ZnAg2GeTe4 (I-4, no. 82) / HSE06 / calculated smallest direct gap: 0.86 eV / calculated Eg^SOC: 0.64 eV
silver gold sulfide (Ag3AuS2) (R-3m, no. 166) / r2SCAN / V/N: 25.5 Å³ per atom; vs experiment: Ag3AuS2 (P4132): volume 19.13 Å³/atom (diffraction)
cubic Laves phase Fe2Sc / r2SCAN / density ρ: 5.96 g/cm3 / energy above the convex hull of competing phases: -76 meV atom⁻¹ / energy of cohesion: 4.62 eV per atom / Fermi-level density of states: 0.63 per eV per atom
yttrium rhodium germanide (Y2Rh3Ge) (R-3m, no. 166) / r²SCAN, from the Fermi surface / mean plasma energy ħω_p: 4.36 eV
Sr2Ti3O8 (C2/m) / HSE06 / calculated smallest direct gap: 4.71 eV / calculated Eg^SOC: 4.55 eV / density ρ: 4.31 g/cm3 / energy above the convex hull of competing phases: 29 meV atom⁻¹
ordered In0.75Ga0.25Te (I-42m, no. 121) / r2SCAN / formation energy per atom: -0.37 eV per atom
(11-22) hexagonal VB2 surface / r2SCAN / WF: 4.69 eV; vs experiment: VB2 (P6/mmm): work function 3.95 eV (thermionic emission)
Sr2GaIrO6 (C2/m) / r2SCAN (remark: the magnetic order is undecided) / maximum local magnetic moment: 0.81 μ_B / μ_0M_s: 0.20 T / abs(P(EF)): 100 % / energy of the lowest non-ferromagnetic order relative to the ferromagnetic state: 0.0 meV per magnetic atom
HfSbTe (C2/m, no. 12) / r2SCAN / magnetic moment: 0.00 μB/atom
TiYSbO6 (P312, no. 149) / r2SCAN / max. principal κL (300 K, BTE, r2SCAN): 9.42 W/m-K
zinc indium telluride (ZnIn2Te4) (P2/m, no. 10) / r²SCAN+rVV10 / V/N: 32.8 Å³ per atom
NaZnGa (Imm2) / anisotropic Eliashberg theory in r²SCAN / anisotropic Eliashberg Tc (r2SCAN, with any spin-orbit correction): 0.1 K
AlSiCN (P3m1, no. 156), temperature: 300, mass of: Si, mass: 73.0 / Boltzmann equation in r²SCAN, with Si's mass set to 73 / relative coherence contribution to the lattice thermal conductivity at room temperature (BTE, r2SCAN, one element's mass changed): 0.03 % / four-phonon contribution to the total scattering rate of heat-carrying phonons at room temperature with one element's mass modified (BTE, r2SCAN): 1.6 % / phonon mean free path at 50% cumulative lattice thermal conductivity at room temperature (BTE, r2SCAN, one element's mass changed): 546.3 nm / lattice thermal conductivity along the a axis at room temperature from the Boltzmann transport equation in r2SCAN with the atomic mass of one element changed: 289.71 W/m-K / κl,b (300 K, BTE, r2SCAN, mass substitution on one element): 289.71 W/m-K / κph ∥ c (300 K, phonon BTE, DFT-r2SCAN, modified mass for one element): 174.68 W/m-K
ZnV4P6O24 (P-1, no. 2) / r²SCAN+U / density ρ: 3.47 g/cm3 / energy above the convex hull of competing phases: 34 meV atom⁻¹
PdTeBr2 (P-1, no. 2) / a photodiode's simulation (drift-diffusion, with HSE06's gap and carriers and r²SCAN+rVV10's spectrum) / η × f_3dB: 0.00 GHz
terbium sulfide (Tb5S7) (C2/m, no. 12), (101) slab / r²SCAN+rVV10 / γ_surf: 0.87 J/m2
intermetallic RuZn6 (Fm-3m, no. 225) / r²SCAN with the coupling to phonons / electronic specific heat coefficient γ calculated with r2SCAN: 9.57 mJ/(mol K²)
zirconium nickel phosphide (ZrNi4P2) (P4_2/mnm, no. 136) / r2SCAN / r2SCAN square-wire resistivity ρ (w = 8 nm, T = 300 K, any SOC correction included): 48.8 uOhm cm / τ_Drude (300 K, r2SCAN, SOC-corrected where applicable): 10.1 fs / r2SCAN Ziman electron-phonon resistivity at 77 K, SOC-corrected where applicable: 5.14 uOhm cm / ħω_p (r2SCAN, incl. any SOC correction): 3.35 eV / temperature coefficient of the phonon-limited resistivity at room temperature (r2SCAN, with any spin-orbit correction): 0.384 % per K / resistivity anisotropy ρ_max/ρ_min: 1.27
FeIrBr6 (P-31c) / r²SCAN+U+rVV10 / modulus of rigidity: 13 GPa / elastic modulus: 33 GPa
intermetallic LaPd5 (P6/mmm, no. 191) / r2SCAN / formation energy per atom: -0.59 eV per atom
barium cadmium tantalum oxide (Ba3CdTa2O9) (P-3m1, no. 164), (01-12) slab / r2SCAN / γ_surf: 0.93 J/m2
ScMg2SbO6 (R3, no. 146), temperature: 300 / Boltzmann equation in PET-MAD, on a structure that the potential relaxed and DFT didn't / fractional contribution of the wave-like channel to κph at room temperature from the BTE using a machine-learning potential (MLP): 2.32 % / Γ_4ph/Γ_total of heat-carrying modes (300 K, BTE, ML potential): 3.0 % / κ-weighted median phonon MFP (MLIP, BTE, 300 K): 55.9 nm / κph(300 K) along a from Boltzmann transport with a machine-learned force field: 12.66 W/m-K / MLIP-BTE κl ∥ b at room temperature: 12.66 W/m-K / c-axis κ_lat at room temperature from Boltzmann transport with a machine-learned force field: 11.85 W/m-K
calcium tantalum oxide (Ca2Ta15O32) (R-3, no. 148) / r2SCAN / V/N: 12.6 Å³ per atom
beryllium gallium telluride (BeGa2Te4) (I-4, no. 82) / r²SCANh / calculated energy band gap: 1.74 eV
defect chalcopyrite In2CdSe4 (I-4, no. 82) / r²SCAN+rVV10 / lowest Γ-point optical vibrational wavenumber: 58 cm⁻¹ / highest phonon frequency: 232.6 cm⁻¹
BaGe4O9 (P321, no. 150) / DD-RSH-CAM with spin-orbit coupling / calculated energy band gap: 7.30 eV
lithium tungsten oxide (Li7W5O16) (Cm, no. 8) / r2SCAN / maximum local magnetic moment: 0.14 μ_B
AgCuHgSnS4 (I-4) / r2SCAN (remark: without scattering by electrons) / lattice thermal conductivity along the a axis at room temperature from the Boltzmann transport equation with r2SCAN: 1.10 W/m-K / lattice contribution to the thermal conductivity along b at room temperature (Boltzmann transport, r2SCAN meta-GGA): 1.10 W/m-K / lattice contribution to the c-axis thermal conductivity at room temperature from Boltzmann transport theory at the r2SCAN level: 0.87 W/m-K / isotropic average of the lattice thermal conductivity tensor at room temperature without isotopic disorder (phonon Boltzmann equation, r2SCAN meta-GGA): 1.03 W/m-K / max. principal κL (300 K, BTE, r2SCAN): 1.10 W/m-K
(110) PdSbAs surface (P2_13, no. 198) / r2SCAN / WF: 4.56 eV
NiHoO3 perovskite (Pnma, no. 62) / r2SCAN (remark: 4f moments left out) / maximum local magnetic moment: 1.32 μ_B / energy of the lowest non-ferromagnetic order relative to the ferromagnetic state: 12 meV per magnetic atom
W2AlB2 (P4/mbm) / r2SCAN / formation energy per atom: -0.34 eV per atom
thulium copper oxide (TmCuO2) (P3m1, no. 156) / r2SCAN / density ρ: 8.48 g/cm3 / energy above the convex hull of competing phases: 238 meV atom⁻¹